Calculated properties

With DFT (r2SCAN), we obtain for Al₄Se₃S₂ [No. 12] a ρ of 3.842 g/cm³, a mean nearest-neighbour distance of 2.493 Å, a lattice parameter along the a axis of 12.42 Å, a b-axis length of 3.664 Å, a unit-cell edge length c of 9.107 Å and a cell angle beta (conventional cell) of 121.5 deg. With DFT (PBEsol), we obtain for GaAl2BAs4 [P3m1] a lowest ω_opt(Γ) (< 0 if imaginary) of 52.19 cm-1. Calculations on LiHg₂AlSe₄ [No. 82] (+3% biaxial strain parallel to (110), zero out-of-plane strain) with DFT (r2SCAN) yield a mean nearest-neighbour distance of 2.520 Å, a shortest Se–neighbor distance in the first coordination shell of 2.424 Å and a longest Se–neighbour distance in the first coordination sphere of 2.750 Å. Experimentally, Li2Te (Fm-3m) has a volume of 22.93 Å³/atom (diffraction). With PET-OMAD-S (machine-learned potential), we obtain for Li₂Te [No. 194] a mean atomic volume of 22 A^3/atom. Calculations on Mg₃ZnO₄ [No. 129] (-2.25% biaxial strain parallel to (001), zero out-of-plane strain) with DFT (r2SCAN) yield an E(ε) − E(0) of 13.77 meV atom⁻¹ and a direction-averaged in-plane stress σ_ip (positive for tension) of -10.79 GPa. With rVV10, we obtain for Ta₃NbTe₈ [No. 166] a C33 of 51.46 GPa, a C44 of 10.19 GPa and a Poisson's ratio (Hill) of 0.261. Calculations on CdZnSi₂P₄ [No. 82] with HLE16 yield a harmonic mean of the directional hole effective masses of 0.437 mₑ. Experiment gives ScPd (Pm-3m) a volume of 17.69 Å³/atom (diffraction). Calculations on ScPd [No. 221] with DFT-LDA yield a mean atomic volume of 17 A^3/atom. With PBEsol+DMFT, we obtain for PrCrO₃ [No. 167] a largest local d moment surviving at long times in the paramagnet of 2.864 μ_B and a largest instantaneous d-shell magnetic moment of 3.015 μ_B. Measurements on unstrained CaAuSb (P63/mmc) find a volume of 23.85 Å³/atom (diffraction). With GAM, we obtain for CaAuSb [No. 186] (uniaxially strained by +1.2% along [1-100]) (remark: doubtful: this method may have relaxed the cell to another structure than the given one) a mean atomic volume of 27 A^3/atom. Calculations on NaCd₂InSe₂S₂ [No. 42] with r²SCAN+D4 yield an enthalpy of formation of -0.9 eV per atom. With DFT (r2SCAN), we obtain for LiScSSe [No. 9] an electron band mass of 1.11 mₑ. Calculations on HfZrZnIn [No. 99] with hybrid DFT (HSE06) yield a lowest ω_opt(Γ) (< 0 if imaginary) of 90.65 cm-1. With WC, we obtain for LaRhF₆ [No. 148] an enthalpy of formation of -2.7 eV per atom. With DFT (PBEsol), we obtain for SrCdZn [No. 129] a computed E_gap of 0.0 eV. With hybrid DFT (HSE06), we obtain for BiGaF₆ [No. 148] a computed direct band gap of 6.660 eV. With rev-vdW-DF2, we obtain for InB4P5 [R3m] a mean atomic volume of 14 A^3/atom. Calculations on ZnTeO₄ [No. 13] (with the lattice vectors of ZnWO₄) with HISS yield a computed direct band gap of 4.502 eV. With DD-r²SCANH, we obtain for HgAlSBr [No. 8] (with the lattice vectors of HgAlSeBr) a computed direct band gap of 3.623 eV. With DFT (r2SCAN), we obtain for h-TiAl₂ (applied [100]–[001] shear of +6.75%) an electronic DOS in a window of about ±0.2 eV centered on the Fermi energy of 0.401 states/eV per atom, an E(ε) − E(0) of 23.62 meV atom⁻¹ and a τ of 7.207 GPa. Calculations on CoPtF6 [R-3] (-1.6% biaxial strain in the (10-10) plane) with DFT (r2SCAN) yield a lowest ω_opt(Γ) (< 0 if imaginary) of 156.0 cm-1. With r²SCAN+rVV10, we obtain for HfNbRuN3 [P312] an electronic DOS in a window of about ±0.4 eV centered on the Fermi energy of 0.519 states/eV per atom. With hybrid DFT (HSE06), we obtain for MgMoO4 [P21/c] a lowest ω_opt(Γ) (< 0 if imaginary) of 15.27 cm-1. With MVS, we obtain for Be₂CuInS₄ [No. 121] (with the lattice vectors of Be₂CuGaS₄) a computed E_gap of 2.6 eV.